First-principles data

Zn2HgSe3 (zinc mercury selenide) in I212121; HSE; calculated minimum direct band gap: 0.855 eV
Ca4N2HCl in R-3m; optB88-vdW; calculated minimum direct band gap: 2.259 eV
Co2SbAsO2 in P21; SOGGA11-X; calculated minimum direct band gap: 3.888 eV
KInC2O6 in R-3, +0.8% biaxial strain in the (0001) plane; GGA-PBEsol; calculated minimum direct band gap: 4.036 eV
GeSi5 in Imm2, +3% uniaxial strain along [001], other dimensions held; GGA-PBEsol; calculated minimum direct band gap: 1.017 eV
rock salt CdS, +1% uniaxial strain along [110]; GW (G0W0 from r²SCAN); calculated minimum direct band gap: 2.661 eV [experiment: unstrained CdS (P63mc): band gap = 2.4 eV (bulk)]
Li2SnO3 in Cmmm, +2.4% uniaxial strain along [100]; DSH; calculated minimum direct band gap: 5.915 eV
antiperovskite Mg3NSb, on the lattice of Mg3NBi; HSE; calculated minimum direct band gap: 1.571 eV [experiment: Mg3NSb (Pm-3m): smallest direct gap = 1.3 eV (film, 295 K, optical absorption onset)]
KSrRhF6 (potassium strontium rhodium fluoride) in P312; OFR2; calculated minimum direct band gap: 2.226 eV
Cs5H3F2 in C2/m, -2.4% biaxial strain in the (001) plane; HSE; calculated minimum direct band gap: 3.883 eV
MgZrTeO6 in P312, +1% biaxial strain in the (11-20) plane; GGA-PBEsol; calculated minimum direct band gap: 2.367 eV
AgCuAl2Te4 in I-4, +1% biaxial strain in the (100) plane; CAM-B3LYP; calculated minimum direct band gap: 4.498 eV